crystal; space group; system; method; remark; result; measured
HfMoPtS6; P3m1; -; LDA; -; calculated energy band gap 0.00 eV; -
PbO₂ (lead dioxide); Pnma; -; LAK; -; DOS near EF (about ±0.4 eV) 0.536 states/eV per atom; -
Cs6BiSbSe6; R3m; -; PET-OMAD-S (machine-learned potential); without LO-TO splitting; maximum zone-center phonon frequency (no LO-TO splitting) 213 cm^-1; -
CdI2-type silicon disulfide; -; -; LDA; -; formation enthalpy -0.74 eV/atom; SiS2 (Ibam): formation enthalpy = -250 kJ/mol (298 K, thermochemical tables)
Ga₄NbO₈; C2/m; -; LDA; -; DOS near EF (about ±0.4 eV) 0.152 states/eV per atom; -
CoCuAl; I4mm; +1.5% uniaxial strain along [100], other dimensions held; r²SCAN; -; "DOS near EF (about ±0.2 eV) 0.435 states/eV per atom; average Fermi velocity 4.343 10⁵ m/s"; -
Ta₂VO₆; P4₂/mnm; biaxial ε∥ = +2%, (001) plane; MACE-MPA-0 (machine-learned potential); not the ground state; average volume per atom 12.3 Å^3/atom; unstrained Ta2VO6 (P42/mnm): volume = 11.05 Å³/atom (diffraction)
Mg₂ZrSnO₆; R3; -; r²SCAN; -; formation enthalpy -2.90 eV/atom; -
MgHg₅SeTe₅; P3m1; ε_[1-100] = -0.75%, uniaxial; PBEsol; -; calculated energy band gap 0.00 eV; -
Ba₄Ca₂SnGeTe₈; C2/m; +4.5% [001]/[010] shear strain; r²SCAN; -; calculated lowest direct bandgap 1.788 eV; -
CrMoMn₂Rh₁₂; I4/mmm; -; PBEsol; -; magnetization M 0.42 μB/atom; -
Fe6GaAl; P4/mmm; -; SevenNet-0 (machine-learned potential); -; "Hill shear modulus 62.47 GPa; Hill-averaged Young's modulus 168.7 GPa; second-order elastic constant C11 224.2 GPa; second-order elastic constant C12 170.8 GPa; second-order elastic constant C13 166.8 GPa; second-order elastic constant C33 228.6 GPa"; -
Ti₄IrNi₃; R-3m; (0001) in-plane biaxial strain of +1.6%, no out-of-plane cell relaxation; r²SCAN; -; "DOS near EF (about ±0.2 eV) 1.212 states/eV per atom; energy difference ΔE with respect to the unstrained lattice 8.973 meV/atom; average in-plane normal stress (+ tensile, − compressive) 6.214 GPa"; -
Zn₄GeSTe₄; I4mm; -; PBEsol; -; DOS near EF (about ±0.2 eV) 0.320 states/eV per atom; -
Sn₄PbSiN₂; P2/m; -; PBEsol; -; bulk modulus K 70 GPa; -
K2ZrI4Br2; I4/m; -; PBEsol; doubtful; average electron effective mass 1.06 m₀; -